layered perovskite Cs3Sb2Br9: calculated and measured properties

Highest zone-center phonon (calculated without LO-TO splitting): calculated: MACE-MPA-0+D3(BJ) (machine-learned potential) 213.4 cm⁻¹; PBE 197.6 cm⁻¹; r2SCAN 206.2 cm⁻¹; WC 211.3 cm⁻¹ | expt.: 210 cm⁻¹ (layered vacancy-ordered perovskite, powder, 300 K, Raman spectroscopy)
Lattice constant a: calculated: PBE 8.141 Å | expt.: 7.93 Å; 7.902 Å (layered vacancy-ordered perovskite, 300 K, powder XRD); 7.896 Å (trigonal layered halide perovskite, synchrotron powder XRD)
Lattice constant c: calculated: PBE 9.949 Å | expt.: 9.712 Å (layered vacancy-ordered perovskite, 300 K, powder XRD); 9.716 Å
Bulk modulus: calculated: r2SCAN 12 GPa | expt.: 13.1 GPa (trigonal layered halide perovskite, powder, high-pressure synchrotron XRD)
Band gap: calculated: PBE 2.01 eV; r2SCAN 2.14 eV; HSE06@PBE 2.60 eV; WC 1.96 eV; HSE06 2.56 eV; r²SCANh 2.57 eV; PW91 2.06 eV; PBEsol 1.76 eV; r²SCAN+D3(BJ)-ATM 2.08 eV; PBE+D4 1.85 eV | expt.: 2.52 eV (optical gap, powder, absorption edge); 2.3 eV (optical gap, powder); 2.31 eV (optical gap, layered vacancy-ordered perovskite, powder, UV-vis reflectance); 2.66 eV (optical gap, powder, exciton absorption peak)
Volume: calculated: HSE06 40.09 Å³/atom; PET-OMat-S (machine-learned potential) 41.07 Å³/atom; MACE-MPA-0+D3(BJ) (machine-learned potential) 37.85 Å³/atom; r²SCAN+D3(BJ)-ATM 37.43 Å³/atom; SevenNet-l3i5 (machine-learned potential) 40.96 Å³/atom; PBEsol 36.77 Å³/atom; PBE 40.89 Å³/atom; r2SCAN 38.58 Å³/atom; WC 36.49 Å³/atom; r²SCANh 38.5 Å³/atom; PBE+D4 38.2 Å³/atom | expt.: 37.80 Å³/atom (diffraction)